Computed values

1T-zirconium(IV) sulfide was studied in r2SCAN+D3, where its lattice parameter a equals 3.671 angstrom and its c equals 5.844 angstrom. When it is measured, a = 3.664 Å (single crystal, 290 K, single-crystal X-ray diffraction).
SmPd2Al3 [P6/mmm] was studied in r2SCAN+rVV10, where its lattice parameter a equals 5.391 angstrom and its c equals 4.206 angstrom. In the lab, it shows a = 5.413, c = 4.2 Å (diffraction).